Computed values

Crystal & Space group & Case & Theory & Remark & Result & measured \\
\hline
Hf2SnS5Se & - & V substituting for Hf (next to 6 S) in a sheet, 1 in 6 & HSE06 & - & calculated maximum bandgap in the neighbourhood of the Fermi energy 1.049 eV; calculated energy separation between the highest filled and lowest empty states 1.049 eV; M$_{tot}$ per cell 1 μB; highest spin magnetic moment among all atomic sites 1.049 μB & - \\
Ca3BSbO3 & P63/mmc & - & r2SCAN+D3(BJ)-ATM & - & calculated maximum bandgap in the neighbourhood of the Fermi energy 2.563 eV; calculated energy separation between the highest filled and lowest empty states 2.563 eV & - \\
GaAl4P4As & I-4 & - & HSE06 & - & calculated maximum bandgap in the neighbourhood of the Fermi energy 2.259 eV; calculated energy separation between the highest filled and lowest empty states 2.259 eV & - \\
SrY$_{2}$F$_{8}$ & No. 123 & - & DSH & - & calculated maximum bandgap in the neighbourhood of the Fermi energy 12.87 eV; calculated energy separation between the highest filled and lowest empty states 12.87 eV & - \\
AgCN$_{4}$H$_{4}$ & No. 2 & - & HSE06+D3(BJ) & - & calculated maximum bandgap in the neighbourhood of the Fermi energy 4.055 eV; calculated energy separation between the highest filled and lowest empty states 4.055 eV & - \\
In3GaAl4Sb8 & Pm & neutral O interstitial, 32-atom cell & HSE06 & - & calculated maximum bandgap in the neighbourhood of the Fermi energy 0.998 eV; calculated energy separation between the highest filled and lowest empty states 0.998 eV & - \\
zincblende gallium antimonide & - & - & r2SCAN+rVV10 & - & calculated maximum bandgap in the neighbourhood of the Fermi energy 0.516 eV; calculated energy separation between the highest filled and lowest empty states 0.516 eV & band gap 0.7 eV (zincblende, 300 K) \\
Cd$_{5}$HgS$_{2}$Te$_{4}$ & No. 156 & Te-site As (AsTe) (site 4 of 4), 1 in 12 & PBE0 & - & calculated maximum bandgap in the neighbourhood of the Fermi energy 0.737 eV; calculated energy separation between the highest filled and lowest empty states 0.000 eV & - \\
ordered GaTe$_{0.25}$Se$_{0.75}$ & No. 11 & - & LDA & - & calculated maximum bandgap in the neighbourhood of the Fermi energy 0.590 eV; calculated energy separation between the highest filled and lowest empty states 0.590 eV & - \\
RbIO$_{3}$ (rubidium iodate) & No. 31 & - & HSE06 & - & calculated maximum bandgap in the neighbourhood of the Fermi energy 4.115 eV; calculated energy separation between the highest filled and lowest empty states 4.115 eV & RbIO3 (R3m): band gap 4.0 eV (powder) \\
NaSr$_{2}$LaS$_{4}$ & No. 10 & neutral Sr vacancy (VSr) (site 1 of 2), 32-atom cell & HSE06 & - & calculated maximum bandgap in the neighbourhood of the Fermi energy 2.144 eV; calculated energy separation between the highest filled and lowest empty states 0.000 eV; M$_{tot}$ per cell 1.999 μB; highest spin magnetic moment among all atomic sites 0.290 μB & - \\
M-YTaO4 & C2/c & Al substituting for Ta, 1 in 4 & DD-RSH-CAM & doubtful & calculated maximum bandgap in the neighbourhood of the Fermi energy 3.963 eV & undoped YTaO4 (C2/c): band gap 5.0 eV (transmittance) \\
GaAlNP & Cm & neutral N vacancy (site 1 of 3), 36-atom cell & HSE06 & - & calculated maximum bandgap in the neighbourhood of the Fermi energy 0.701 eV; calculated energy separation between the highest filled and lowest empty states 0.000 eV & - \\
layered lithium niobite & - & O-site Se (SeO), 1 in 16 & DD-PBE0 & - & calculated maximum bandgap in the neighbourhood of the Fermi energy 2.181 eV; calculated energy separation between the highest filled and lowest empty states 2.181 eV & - \\
2H-ScCuO$_{2}$ & No. 194 & - & RS-DDH & - & calculated maximum bandgap in the neighbourhood of the Fermi energy 3.882 eV; calculated energy separation between the highest filled and lowest empty states 3.882 eV & ScCuO2 (phase not stated): optical gap 3.3 eV \\
Ga2AlN3 & Pm & In substituting for Al (site 2 of 2), 1 in 8 & HSE12 & - & calculated maximum bandgap in the neighbourhood of the Fermi energy 3.868 eV; calculated energy separation between the highest filled and lowest empty states 3.868 eV & Ga2AlN3 (alloy, P63mc): band gap 4.09 eV (film, photoluminescence peak) \\
Cd$_{2}$OSe & No. 122 & - & HSE06 & - & calculated maximum bandgap in the neighbourhood of the Fermi energy 0.839 eV; calculated energy separation between the highest filled and lowest empty states 0.839 eV & - \\
Bi$_{2}$Si$_{3}$O$_{9}$ & No. 176 & Si-site In (InSi), 1 in 6 & HSE06 & - & calculated maximum bandgap in the neighbourhood of the Fermi energy 4.711 eV; calculated energy separation between the highest filled and lowest empty states 0.000 eV & - \\
AgIn$_{5}$S$_{4}$Se$_{4}$ & No. 111 & Se-site N (NSe), 1 in 8 & HSE06 & - & calculated maximum bandgap in the neighbourhood of the Fermi energy 1.062 eV; calculated energy separation between the highest filled and lowest empty states 1.062 eV; M$_{tot}$ per cell 1 μB; highest spin magnetic moment among all atomic sites 0.749 μB & - \\
LiCuIn$_{2}$S$_{4}$ & No. 82 & - & B3LYP & - & calculated maximum bandgap in the neighbourhood of the Fermi energy 2.295 eV; calculated energy separation between the highest filled and lowest empty states 2.295 eV & - \\
RuFeTe₄ & P2/m & neutral Fe vacancy (V(Fe)), 24-atom cell & HSE06 & - & calculated maximum bandgap in the neighbourhood of the Fermi energy 0.676 eV; calculated energy separation between the highest filled and lowest empty states 0.000 eV & - \\
LiTiP$_{2}$O$_{7}$ (lithium titanium pyrophosphate) & No. 4 & P-site Si (SiP) (site 2 of 2), 1 in 8 & HSE06 & - & calculated maximum bandgap in the neighbourhood of the Fermi energy 2.665 eV; calculated energy separation between the highest filled and lowest empty states 0.379 eV; M$_{tot}$ per cell 3 μB; highest spin magnetic moment among all atomic sites 0.764 μB & - \\
SrAl$_{4}$O$_{7}$ (strontium dialuminate) & No. 15 & Al-site Sc (ScAl) (site 2 of 2), 1 in 8 & revM06 & - & calculated maximum bandgap in the neighbourhood of the Fermi energy 7.198 eV; calculated energy separation between the highest filled and lowest empty states 7.198 eV & SrAl4O7 (C2/c): optical gap 5.11 eV (powder, doped with 15% Dy3+, combustion synthesis, UV absorption) \\
K$_{2}$UO$_{4}$ (potassium uranate) & No. 139 & U-site vanadium, 20% V & AK13 & - & calculated maximum bandgap in the neighbourhood of the Fermi energy 1.812 eV; calculated energy separation between the highest filled and lowest empty states 0.028 eV & - \\